Simulation summary

- Ca2OTe (R-3m, #166): SevenNet-0 (machine-learned potential) (remark: without LO-TO splitting) highest phonon wavenumber at q = 0 (without LO–TO splitting) 233 1/cm
- InSbSTe2 (R3m): r2SCAN+rVV10 (remark: without LO-TO splitting) highest phonon wavenumber at q = 0 (without LO–TO splitting) 204 1/cm
- ordered Ge0.125Si0.875 (Pm, #6), sheared by +3% between the [010] and [100] axes: GFN1-xTB (tight binding) (remark: without LO-TO splitting) highest phonon wavenumber at q = 0 (without LO–TO splitting) 445 1/cm
- Na2TaNbO6 (Amm2, #38): GGA-PBEsol (remark: without LO-TO splitting) highest phonon wavenumber at q = 0 (without LO–TO splitting) 892 1/cm
- SnTi3Te8 (P-4, #81): SevenNet-0 (machine-learned potential) (remark: doubtful: it relaxed to a cell whose proportions differ from the given one's by over 8%; without LO-TO splitting) highest phonon wavenumber at q = 0 (without LO–TO splitting) 170 1/cm
- ScYAlN3 (P3m1, #156): PET-OMAD-S (machine-learned potential) (remark: without LO-TO splitting) highest phonon wavenumber at q = 0 (without LO–TO splitting) 710 1/cm
- Na2Ag2SeTe (P4mm): PET-OMat-S (machine-learned potential) (remark: without LO-TO splitting) highest phonon wavenumber at q = 0 (without LO–TO splitting) 154 1/cm
- TaSiC2 (R3m, #160): GGA-PBEsol (remark: without LO-TO splitting) highest phonon wavenumber at q = 0 (without LO–TO splitting) 720 1/cm
- indium monosulfide (InS), two-dimensional structure, ΔL/L0 = +1.5% along the in-plane direction orthogonal to a shortest lattice vector, other dimensions clamped: GGA-PBE (remark: without LO-TO splitting) highest phonon wavenumber at q = 0 (without LO–TO splitting) 274 1/cm
- BaK2S2 (P-3m1, #164): PET-OMAD-S+D3(BJ) (machine-learned potential) (remark: without LO-TO splitting) highest phonon wavenumber at q = 0 (without LO–TO splitting) 207 1/cm
- PbTaGe2 (Pmm2, #25): PET-OMAD-S (machine-learned potential) (remark: without LO-TO splitting) highest phonon wavenumber at q = 0 (without LO–TO splitting) 264 1/cm
- gray arsenic, -2.4% uniaxial strain parallel to [1-100]: PBE+D3(BJ) (remark: without LO-TO splitting) highest phonon wavenumber at q = 0 (without LO–TO splitting) 242 1/cm; vs measured: unstrained As (R-3m): highest zone-centre phonon = 257 cm⁻¹ (A1g mode, crystalline As, Raman spectroscopy)
- germanium carbide (GeC) (R-3m, #166): GFN1-xTB (tight binding) (remark: without LO-TO splitting) highest phonon wavenumber at q = 0 (without LO–TO splitting) 941 1/cm
- Mg4PBr5 (P-62m): PET-OMAD-S (machine-learned potential) (remark: without LO-TO splitting) highest phonon wavenumber at q = 0 (without LO–TO splitting) 376 1/cm
- orthorhombic tridymite (silicon dioxide) (C222_1, #20), (001)-plane biaxial strain: +1.5%: GGA-PBEsol (remark: without LO-TO splitting) highest phonon wavenumber at q = 0 (without LO–TO splitting) 1239 1/cm; vs measured: unstrained SiO2 (rutile (stishovite), P42/mnm): highest zone-centre phonon = 967 cm⁻¹ (Raman scattering)
- ScIn2BN4 (P3m1, #156): MACE-MPA-0 (machine-learned potential) (remark: without LO-TO splitting) highest phonon wavenumber at q = 0 (without LO–TO splitting) 1035 1/cm
- W3RuCN3 (P3m1, #156): SevenNet-l3i5 (machine-learned potential) (remark: without LO-TO splitting) highest phonon wavenumber at q = 0 (without LO–TO splitting) 724 1/cm
- ordered Mg0.75Zn0.25Se (R-3m, #166): GGA-PBEsol (remark: without LO-TO splitting) highest phonon wavenumber at q = 0 (without LO–TO splitting) 327 1/cm
- WC-type niobium mononitride (P-6m2, #187): vdW-DF-cx (remark: without LO-TO splitting) highest phonon wavenumber at q = 0 (without LO–TO splitting) 552 1/cm
- beta-magnesium silicide: GGA-PBE (remark: without LO-TO splitting) highest phonon wavenumber at q = 0 (without LO–TO splitting) 274 1/cm; vs measured: highest zone-centre phonon = 266.9 cm⁻¹ (300 K, infrared-active TO mode)
- CuP2 (P21/c): GGA-PBEsol (remark: without LO-TO splitting) highest phonon wavenumber at q = 0 (without LO–TO splitting) 488 1/cm; vs measured: CuP2 (monoclinic, P21/c): highest zone-centre phonon = 496 cm⁻¹ (film, 300 K, Raman)
- t-hafnia: GGA-PBE (remark: without LO-TO splitting) highest phonon wavenumber at q = 0 (without LO–TO splitting) 651 1/cm; vs measured: HfO2 (P21/c): highest zone-centre phonon = 773 cm⁻¹ (Raman scattering)
- FeIr2NbO8 (Imm2, #44): MACE-MPA-0 (machine-learned potential) (remark: without LO-TO splitting) highest phonon wavenumber at q = 0 (without LO–TO splitting) 706 1/cm
- BaAlGaO3Cl2 (P-62c, #190): SevenNet-0 (machine-learned potential) (remark: without LO-TO splitting) highest phonon wavenumber at q = 0 (without LO–TO splitting) 785 1/cm
- MoSn2 (P6_222, #180): r²SCAN (remark: without LO-TO splitting) highest phonon wavenumber at q = 0 (without LO–TO splitting) 214 1/cm
- Cu2CoMnO4 (I-4m2): PET-OMat-S (machine-learned potential) (remark: doubtful: it relaxed to a cell whose proportions differ from the given one's by over 8%; without LO-TO splitting) highest phonon wavenumber at q = 0 (without LO–TO splitting) 521 1/cm
- Li2H6SeSO10 (P1, #1): MACE-MPA-0 (machine-learned potential) (remark: without LO-TO splitting) highest phonon wavenumber at q = 0 (without LO–TO splitting) 3620 1/cm
- Si3Sn (P-4m2): GFN1-xTB (tight binding) (remark: without LO-TO splitting) highest phonon wavenumber at q = 0 (without LO–TO splitting) 455 1/cm
- TiIr3O8 (P2/m, #10): SevenNet-0 (machine-learned potential) (remark: without LO-TO splitting) highest phonon wavenumber at q = 0 (without LO–TO splitting) 707 1/cm
- SrAl2ZrO6 (R32): rigid-ion Morse (force field) (remark: without LO-TO splitting) highest phonon wavenumber at q = 0 (without LO–TO splitting) 903 1/cm
- Ba2AgSb (Fm-3m), +3% biaxial strain in the (001) plane: GGA-PBEsol (remark: without LO-TO splitting) highest phonon wavenumber at q = 0 (without LO–TO splitting) 87 1/cm
- CoNi4Si10 (R-3m, #166): MACE-MPA-0 (machine-learned potential) (remark: without LO-TO splitting) highest phonon wavenumber at q = 0 (without LO–TO splitting) 345 1/cm